Relaxed structures from a DFT study of Er on Bi's site in SrBi2Ta2O9 (Cmc21)

They can include metastable forms and reference structures, such as a clean host or a free molecule. Learned potentials proposed many of the starting structures, and made any amorphous part.

A periodic cell (Bi15ErO72Sr8Ta16, charge +1, net moment 1 μB), relaxed in HSE06:
112
Lattice="0 0 -11.1166 0 11.1055 -5.5583 12.5713 -2.7764 0" pbc="T T T"
O 10.489 8.369 -15.528
O 1.739 8.368 -15.448
O 6.27 8.442 -15.073
O 8.658 4.53 -14.133
O 0.024 6.701 -14.086
O 3.939 7.282 -14.137
Ta 10.496 4.178 -14.016
Ta 2.091 6.936 -14.009
Sr 0.015 9.721 -14.003
Bi 4.993 3.961 -13.44
Bi 7.533 6.751 -13.41
Bi 5.027 9.555 -13.434
O 1.641 2.736 -12.659
O 10.494 2.712 -12.74
O 2.148 5.473 -12.731
O 10.886 5.508 -12.652
O 1.703 8.281 -12.659
O 10.47 8.256 -12.748
O 6.249 2.664 -12.323
O 6.265 5.434 -12.297
O 6.253 8.193 -12.294
O 8.632 1.027 -11.336
O 3.879 3.556 -11.348
O 0.024 4.425 -11.299
O 8.655 6.567 -11.339
O 3.92 9.332 -11.346
O 0.006 9.97 -11.34
Sr 12.553 -1.394 -11.234
Ta 10.464 1.377 -11.241
Ta 2.07 4.136 -11.231
Sr 12.569 4.155 -11.245
Ta 10.495 6.937 -11.24
Ta 2.08 9.717 -11.247
Er 5.096 1.619 -10.691
Bi 7.538 4.371 -10.665
Bi 5.016 7.163 -10.699
Bi 7.537 -1.202 -10.579
O 2.103 0.057 -10.001
O 10.475 2.836 -9.954
O 2.215 5.608 -9.955
O 10.479 8.384 -9.956
O 10.879 0.035 -9.88
O 1.633 2.815 -9.867
O 10.908 5.586 -9.88
O 1.675 8.363 -9.893
O 6.268 0.117 -9.518
O 6.336 2.962 -9.486
O 6.303 5.73 -9.542
O 6.219 8.528 -9.52
O 3.916 1.74 -8.738
O 8.649 -1.061 -8.611
O 8.675 4.589 -8.55
O 0.039 6.67 -8.565
O 12.569 -1.646 -8.538
Ta 10.506 -1.39 -8.465
Ta 2.1 1.402 -8.483
Ta 10.499 4.18 -8.466
Ta 2.051 6.959 -8.466
Sr 12.564 6.973 -8.476
O 3.908 7.51 -8.504
Sr 12.557 1.382 -8.445
Bi 7.495 1.23 -7.914
Bi 5.075 3.994 -7.934
Bi 7.597 6.717 -7.88
Bi 5.073 9.419 -7.821
O 2.127 -0.071 -7.21
O 10.483 2.718 -7.186
O 2.133 5.505 -7.185
O 10.473 8.257 -7.185
O 10.86 -0.053 -7.098
O 1.731 2.725 -7.106
O 10.932 5.503 -7.099
O 1.639 8.284 -7.101
O 6.293 -0.131 -6.763
O 6.23 2.616 -6.766
O 6.341 5.385 -6.782
O 6.314 8.166 -6.733
O 3.918 9.374 -5.937
O 8.642 1.013 -5.772
O 0.002 4.386 -5.793
O 8.67 6.511 -5.798
O 0.015 9.964 -5.766
Sr 0.001 1.389 -5.678
Ta 10.486 1.377 -5.684
O 3.929 3.784 -5.742
Ta 2.095 4.154 -5.688
Sr 0.006 6.902 -5.656
Ta 10.498 6.917 -5.687
Ta 2.027 9.708 -5.708
Bi 7.544 -1.128 -5.105
Bi 4.977 1.603 -5.107
Bi 7.552 4.318 -5.099
Bi 5.046 7.067 -5.054
O 2.092 0.066 -4.413
O 10.503 2.83 -4.4
O 2.08 5.604 -4.401
O 10.875 0.036 -4.319
O 1.673 2.814 -4.328
O 10.911 5.581 -4.319
O 6.267 0.148 -3.976
O 6.251 2.897 -3.969
O 6.313 5.662 -3.988
O 12.555 -1.624 -2.991
O 8.639 -1.002 -3.005
O 3.898 1.802 -2.987
Ta 10.476 -1.371 -2.899
Ta 2.053 1.415 -2.906
Sr 12.561 1.401 -2.894
Bi 7.465 1.225 -2.344
O 2.07 -0.056 -1.647
O 10.88 -0.038 -1.528
O 6.122 -0.051 -1.186

A periodic cell (Bi15ErO72Sr8Ta16, charge +4), relaxed in DD-RSH-CAM with forces of up to 0.15 eV/Å left:
112
Lattice="0 0 -11.1166 0 11.1055 -5.5583 12.5713 -2.7764 0" pbc="T T T"
O 10.51 8.347 -15.479
O 1.761 8.387 -15.414
O 6.301 8.383 -15.039
O 8.704 4.536 -14.209
O 3.944 7.275 -14.109
Ta 10.529 4.179 -14.01
O 0.05 6.717 -14.05
Ta 2.101 6.939 -13.962
Sr -0.001 9.714 -13.992
Bi 5.09 4.198 -13.694
Bi 7.549 6.88 -13.507
Bi 5.044 9.509 -13.364
O 10.527 2.742 -12.687
O 1.688 2.759 -12.652
O 2.219 5.473 -12.699
O 10.864 5.532 -12.658
O 10.469 8.307 -12.694
O 1.717 8.295 -12.63
O 6.392 5.446 -12.447
O 6.325 8.212 -12.285
O 5.978 2.813 -12.181
O 3.886 2.963 -11.427
O 8.666 0.977 -11.298
O 0.097 4.457 -11.292
O 8.662 6.501 -11.322
O 12.528 7.172 -11.299
O 3.936 9.396 -11.313
Sr 12.57 -1.428 -11.219
Ta 10.451 1.374 -11.222
Ta 1.927 4.141 -11.225
Sr 12.549 4.212 -11.226
Ta 10.564 6.976 -11.221
Ta 2.105 9.715 -11.232
O 5.226 3.072 -11.028
Bi 7.723 4.686 -10.78
Er 4.477 0.77 -10.69
Bi 7.51 -1.191 -10.555
Bi 5.006 7.148 -10.594
O 2.216 0.151 -10.049
O 2.24 5.567 -9.959
O 10.935 0.041 -9.885
O 10.562 2.814 -9.923
O 10.897 5.591 -9.879
O 1.71 8.369 -9.888
O 10.433 8.386 -9.9
O 1.644 2.84 -9.842
O 6.369 5.733 -9.592
O 6.208 0.06 -9.497
O 6.253 8.493 -9.539
O 3.902 1.651 -8.682
O 8.685 -0.998 -8.597
O 0.01 1.123 -8.55
O 8.703 4.582 -8.603
O 0.077 6.733 -8.556
O 3.945 7.335 -8.604
Ta 10.535 -1.371 -8.467
Ta 10.513 4.198 -8.458
Ta 2.086 6.931 -8.482
Sr 0.028 9.737 -8.456
Ta 2.076 1.416 -8.432
Sr 12.551 1.42 -8.417
Bi 4.985 9.476 -7.884
Bi 7.544 1.127 -7.815
Bi 7.493 6.758 -7.814
Bi 4.955 3.991 -7.658
O 2.048 -0.073 -7.187
O 2.103 5.515 -7.172
O 10.907 -0.02 -7.107
O 1.745 2.744 -7.087
O 10.556 2.767 -7.145
O 10.935 5.544 -7.1
O 1.804 8.313 -7.089
O 10.514 8.306 -7.128
O 6.253 2.605 -6.822
O 6.373 -0.214 -6.712
O 6.268 5.424 -6.714
O 6.192 8.18 -6.747
O 8.67 1.056 -5.87
O 3.94 3.872 -5.813
O 0.04 4.389 -5.774
O 8.671 6.507 -5.755
Sr 0.01 1.396 -5.669
Ta 10.501 1.382 -5.689
Ta 2.032 4.185 -5.655
Sr 0.012 6.929 -5.666
Ta 10.496 6.913 -5.67
Ta 2.025 9.673 -5.68
O 3.961 9.668 -5.729
O 0.052 9.96 -5.725
Bi 7.529 -1.265 -5.119
Bi 7.626 4.351 -5.07
Bi 5.051 1.519 -4.997
Bi 5.028 7.12 -5.047
O 2.011 0.059 -4.399
O 10.562 2.797 -4.366
O 2.077 5.61 -4.372
O 10.862 0.035 -4.33
O 1.699 2.834 -4.321
O 10.934 5.571 -4.328
O 6.374 0.133 -3.98
O 6.305 5.668 -3.98
O 6.227 2.983 -3.937
O 3.905 1.71 -3.094
O 12.539 -1.583 -2.98
Ta 10.54 -1.358 -2.865
O 8.671 -0.855 -2.857
Ta 2.076 1.409 -2.909
Sr 12.55 1.411 -2.923
Bi 7.587 0.963 -2.291
O 2.07 -0.01 -1.626
O 10.941 0.015 -1.514
O 6.186 -0.103 -1.16

A periodic cell (Bi15ErO72Sr8Ta16, charge +2), relaxed in DD-RSH-CAM with forces of up to 0.28 eV/Å left:
112
Lattice="0 0 -11.1166 0 11.1055 -5.5583 12.5713 -2.7764 0" pbc="T T T"
O 10.533 8.362 -15.531
O 1.66 8.35 -15.446
O 6.381 8.402 -15.111
O 3.905 7.305 -14.176
O 8.669 4.487 -14.103
O 0.009 6.721 -14.086
Ta 10.516 4.186 -13.997
Ta 2.052 6.953 -14.023
Sr 0.003 9.742 -14.012
Bi 5.056 4.103 -13.46
Bi 7.557 6.771 -13.35
Bi 4.98 9.531 -13.288
O 10.554 2.732 -12.733
O 2.092 5.504 -12.726
O 10.885 5.534 -12.663
O 1.696 8.294 -12.673
O 10.508 8.281 -12.739
O 6.273 2.771 -12.332
O 6.273 5.486 -12.256
O 6.21 8.146 -12.296
O 8.68 1.086 -11.428
O 3.866 3.673 -11.38
O 3.91 9.389 -11.427
O 0.026 4.404 -11.31
O 8.667 6.617 -11.341
O 0.022 9.954 -11.337
Sr 12.563 -1.415 -11.231
Ta 10.504 1.377 -11.243
Ta 2.035 4.16 -11.244
Sr -0.001 6.938 -11.248
Ta 10.499 6.943 -11.233
Ta 2.037 9.72 -11.245
Bi 7.793 -1.634 -10.669
O 6.264 -0.065 -10.735
Er 4.958 1.82 -10.732
Bi 5.089 7.036 -10.69
Bi 7.567 4.32 -10.554
O 2.021 0.029 -9.973
O 10.515 2.823 -9.957
O 10.528 8.375 -9.951
O 10.873 0.032 -9.901
O 1.662 2.796 -9.89
O 2.127 5.589 -9.94
O 10.9 5.587 -9.896
O 1.718 8.358 -9.902
O 6.299 2.959 -9.482
O 6.315 5.684 -9.513
O 6.22 8.432 -9.544
O 8.638 -1.148 -8.75
O 3.912 1.653 -8.745
O 8.678 4.526 -8.588
O 0.02 6.707 -8.574
O 12.539 -1.595 -8.543
Ta 10.525 -1.384 -8.464
Ta 2.094 1.4 -8.488
Sr 12.568 1.382 -8.454
Ta 10.517 4.173 -8.473
Ta 2.034 6.94 -8.455
Sr 12.565 6.96 -8.467
O 3.896 7.387 -8.469
Bi 4.845 9.303 -7.872
Bi 5.145 4.003 -7.841
Bi 7.561 6.763 -7.841
Bi 7.59 1.273 -7.648
O 2.061 -0.041 -7.195
O 10.529 2.742 -7.186
O 2.05 5.506 -7.163
O 10.534 8.285 -7.178
O 10.788 -0.036 -7.124
O 1.746 2.744 -7.125
O 10.878 5.515 -7.114
O 1.631 8.294 -7.124
O 6.302 -0.138 -6.813
O 6.369 5.413 -6.756
O 6.262 8.209 -6.774
O 6.322 2.671 -6.689
O 8.642 1.16 -5.829
O 12.534 1.57 -5.801
O 8.655 6.682 -5.791
O 12.566 7.151 -5.787
O 3.847 9.232 -5.836
Sr 0.002 1.391 -5.692
Ta 10.549 1.403 -5.668
O 3.928 3.822 -5.723
Ta 2.115 4.139 -5.683
Sr 0.002 6.906 -5.671
Ta 10.527 6.911 -5.686
Ta 2.028 9.685 -5.687
Bi 7.551 4.338 -5.017
Bi 5.035 7.111 -5.011
Bi 7.511 -1.214 -4.887
Bi 5.004 1.572 -4.939
O 2.084 0.04 -4.395
O 10.537 2.822 -4.384
O 2.024 5.584 -4.392
O 10.832 0.031 -4.338
O 1.67 2.8 -4.346
O 10.877 5.57 -4.334
O 6.305 0.17 -3.867
O 6.252 2.949 -3.928
O 6.306 5.649 -3.911
O 8.654 -1.091 -2.986
O 0.002 1.163 -3.015
O 3.888 1.789 -3.013
Ta 10.514 -1.38 -2.893
Ta 2.041 1.407 -2.899
Sr 0.006 4.188 -2.905
Bi 7.54 1.359 -2.2
O 2.075 -0.044 -1.616
O 10.901 -0.031 -1.554
O 1.652 2.738 -1.555
O 6.064 0.099 -1.017

A periodic cell (Bi15ErO72Sr8Ta16), relaxed in DD-RSH-CAM with forces of up to 0.18 eV/Å left:
112
Lattice="0 0 -11.1166 0 11.1055 -5.5583 12.5713 -2.7764 0" pbc="T T T"
O 1.665 8.332 -15.458
O 10.54 8.343 -15.507
O 6.228 8.505 -15.099
O 8.685 4.524 -14.17
O 3.89 7.298 -14.182
O 0.01 6.689 -14.075
Ta 10.513 4.17 -14.022
Ta 2.062 6.931 -14.019
Sr 0.008 9.727 -14.019
Bi 5.023 3.997 -13.413
Bi 7.523 6.772 -13.392
Bi 5.038 9.572 -13.407
O 10.499 2.722 -12.73
O 2.114 5.481 -12.722
O 10.891 5.511 -12.67
O 1.69 8.281 -12.672
O 10.506 8.274 -12.732
O 6.22 2.649 -12.344
O 6.321 5.405 -12.331
O 6.228 8.178 -12.343
O 3.861 3.571 -11.356
O 8.682 6.583 -11.356
O 3.898 9.34 -11.358
O 0.009 9.95 -11.351
O 8.666 1.027 -11.346
O 0.007 4.398 -11.34
Ta 2.066 9.704 -11.254
Sr 12.554 -1.424 -11.248
Ta 10.504 1.37 -11.246
Ta 2.057 4.116 -11.249
Sr 0.004 6.917 -11.247
Ta 10.515 6.929 -11.247
Er 5.134 1.647 -10.662
Bi 7.517 -1.16 -10.584
Bi 7.578 4.408 -10.596
Bi 5.025 7.187 -10.63
O 2.005 0.011 -9.965
O 2.101 5.556 -9.951
O 10.896 0.014 -9.899
O 1.617 2.788 -9.897
O 10.513 2.803 -9.946
O 10.917 5.571 -9.903
O 1.679 8.339 -9.905
O 10.518 8.356 -9.944
O 6.349 5.775 -9.551
O 6.216 8.544 -9.554
O 6.313 0.159 -9.495
O 6.329 3.024 -9.484
O 3.879 1.706 -8.787
O 8.678 -1.059 -8.622
O 8.708 4.583 -8.6
O 0.012 6.687 -8.564
O 3.893 7.33 -8.588
Ta 10.515 -1.39 -8.469
O -0.001 1.146 -8.522
Ta 2.076 1.391 -8.491
Sr 12.569 1.385 -8.455
Ta 10.524 4.173 -8.468
Ta 2.069 6.938 -8.477
Sr 0.005 9.724 -8.474
Bi 5.097 4.005 -7.897
Bi 7.514 1.215 -7.845
Bi 7.547 6.793 -7.849
Bi 5.007 9.548 -7.826
O 2.095 -0.056 -7.185
O 10.51 2.73 -7.172
O 2.067 5.503 -7.169
O 10.496 8.272 -7.17
O 10.869 -0.043 -7.115
O 1.728 2.727 -7.123
O 10.915 5.505 -7.112
O 1.678 8.281 -7.12
O 6.326 -0.156 -6.753
O 6.202 2.592 -6.775
O 6.362 5.386 -6.809
O 6.235 8.2 -6.78
O 8.672 1.031 -5.794
O 12.568 1.582 -5.796
O 3.903 3.792 -5.763
O 8.684 6.542 -5.807
O 12.567 7.153 -5.807
O 3.889 9.36 -5.79
Sr 0.001 1.376 -5.695
Ta 10.506 1.37 -5.688
Ta 2.081 4.14 -5.693
Sr 0.007 6.892 -5.687
Ta 10.519 6.912 -5.691
Ta 2.041 9.682 -5.693
Bi 5.01 1.623 -5.052
Bi 7.552 4.386 -5.06
Bi 5.015 7.157 -5.054
Bi 7.538 -1.155 -5.043
O 2.054 0.026 -4.389
O 10.542 2.802 -4.386
O 2.034 5.57 -4.386
O 10.882 0.011 -4.335
O 1.669 2.784 -4.343
O 10.915 5.561 -4.338
O 6.331 0.201 -3.963
O 6.216 2.978 -3.979
O 6.339 5.74 -3.999
O 12.562 -1.637 -2.986
O 8.663 -1.032 -3.011
O 3.881 1.773 -3.006
Ta 10.497 -1.384 -2.903
Ta 2.049 1.394 -2.91
Sr 12.562 1.389 -2.913
Bi 7.493 1.228 -2.262
O 2.079 -0.05 -1.613
O 10.885 -0.04 -1.551
O 1.636 2.729 -1.562
O 6.185 -0.03 -1.13

A periodic cell (Bi15ErO72Sr8Ta16, charge +1, net moment 1 μB), relaxed in DD-RSH-CAM with forces of up to 0.14 eV/Å left:
112
Lattice="0 0 -11.1166 0 11.1055 -5.5583 12.5713 -2.7764 0" pbc="T T T"
O 10.526 8.346 -15.515
O 1.732 8.354 -15.471
O 6.236 8.474 -15.07
O 8.686 4.523 -14.151
O 0.024 6.712 -14.099
O 3.915 7.265 -14.15
Ta 10.517 4.177 -14.021
Ta 2.072 6.934 -14.015
Sr 0.016 9.722 -14.015
Bi 4.986 3.962 -13.395
Bi 7.534 6.743 -13.352
Bi 5.026 9.543 -13.38
O 10.531 2.733 -12.728
O 2.109 5.493 -12.718
O 10.896 5.52 -12.673
O 1.697 8.291 -12.681
O 10.509 8.279 -12.734
O 6.199 2.618 -12.335
O 6.3 5.389 -12.303
O 6.214 8.15 -12.286
O 8.659 1.035 -11.354
O 3.858 3.567 -11.366
O 8.682 6.576 -11.361
O 3.894 9.335 -11.363
Sr 12.57 4.15 -11.257
O 0.022 4.411 -11.308
Ta 2.061 9.714 -11.252
O 0.006 9.955 -11.348
Sr 12.553 -1.396 -11.25
Ta 10.483 1.376 -11.247
Ta 2.051 4.134 -11.236
Ta 10.516 6.936 -11.245
Er 5.093 1.629 -10.657
Bi 7.543 4.391 -10.607
Bi 5.003 7.177 -10.638
Bi 7.534 -1.2 -10.532
O 2.068 0.031 -9.986
O 10.884 0.023 -9.901
O 1.628 2.801 -9.89
O 10.506 2.815 -9.942
O 2.17 5.587 -9.944
O 10.915 5.574 -9.901
O 1.67 8.35 -9.912
O 10.514 8.361 -9.943
O 6.348 5.795 -9.553
O 6.306 0.151 -9.519
O 6.308 3.013 -9.486
O 6.157 8.604 -9.521
O 3.886 1.729 -8.748
O 12.569 -1.636 -8.552
O 8.673 -1.076 -8.628
O 8.701 4.589 -8.569
O 0.034 6.684 -8.574
Ta 10.526 -1.391 -8.471
Ta 2.08 1.402 -8.486
Sr 12.557 1.386 -8.462
Ta 10.519 4.181 -8.471
Ta 2.037 6.959 -8.47
Sr 12.562 6.974 -8.491
O 3.886 7.493 -8.522
Bi 7.495 1.217 -7.871
Bi 5.076 3.982 -7.883
Bi 7.605 6.706 -7.825
Bi 5.063 9.398 -7.771
O 2.087 -0.05 -7.193
O 10.516 2.739 -7.173
O 2.092 5.526 -7.172
O 10.507 8.279 -7.17
O 10.871 -0.041 -7.122
O 1.716 2.738 -7.127
O 10.936 5.516 -7.119
O 1.634 8.297 -7.123
O 6.335 -0.176 -6.773
O 6.194 2.571 -6.774
O 6.384 5.336 -6.792
O 6.28 8.119 -6.736
O 3.896 9.386 -5.951
O 8.67 1.007 -5.798
O 3.901 3.788 -5.767
O -0.001 4.374 -5.803
O 8.695 6.518 -5.809
O 0.016 9.949 -5.778
Sr 0 1.384 -5.692
Ta 10.507 1.374 -5.691
Ta 2.075 4.151 -5.695
Sr 0.006 6.898 -5.674
Ta 10.516 6.916 -5.69
Ta 2.004 9.707 -5.712
Bi 7.559 -1.098 -5.063
Bi 4.978 1.62 -5.058
Bi 7.556 4.323 -5.043
Bi 5.046 7.069 -5
O 2.058 0.041 -4.398
O 10.534 2.807 -4.39
O 2.045 5.58 -4.389
O 10.882 0.023 -4.341
O 1.665 2.8 -4.349
O 10.92 5.569 -4.34
O 6.331 0.224 -4.002
O 6.211 2.951 -3.974
O 6.349 5.7 -3.992
O 12.554 -1.612 -3.004
O 8.666 -1.004 -3.024
O 3.873 1.797 -3.008
Ta 10.496 -1.371 -2.904
Ta 2.035 1.415 -2.912
Sr 12.56 1.402 -2.909
Bi 7.47 1.215 -2.291
O 2.035 -0.03 -1.63
O 1.635 2.748 -1.564
O 10.89 -0.027 -1.55
O 6.148 -0.088 -1.201
